* Ti₆O [P-31m, No. 162]: hybrid DFT (HSE06) V/N 15.0 Å³/atom; vs expt.: volume 15.43 Å³/atom (diffraction)
* Cu2Al2Te3Se [C2]: DFT-PBEsol V/N 25.4 Å³/atom
* Ti₄GaSi [I422, No. 97]: WC V/N 15.7 Å³/atom
* NiAs-type PtSn [P6₃/mmc, No. 194]: DFT (r2SCAN) V/N 20.3 Å³/atom; vs expt.: volume 19.91 Å³/atom (diffraction)